Calculated properties

We ran GGA-PBEsol on GaAlAs₂ in Pmc2₁, #26 and found that its mass density is 4.451 g/cm³ and its mean NN distance is 2.457 Å. When delta-HAlO₂ in Pmn2₁, #31 is calculated with PBE+D3(BJ), the mass density is 3.517 g/cm³, the mean NN distance is 1.361 Å, the unit-cell edge length a is 2.844 Å, the b-axis length is 4.216 Å, the c lattice constant is 4.724 Å and the minimum distance from Al to any other atom is 1.878 Å. Experiment gives it a density of 3.533 g/cm³ (δ) and a = 2.83 Å (single crystal, 295 K, single-crystal X-ray diffraction, on the paper's own axes).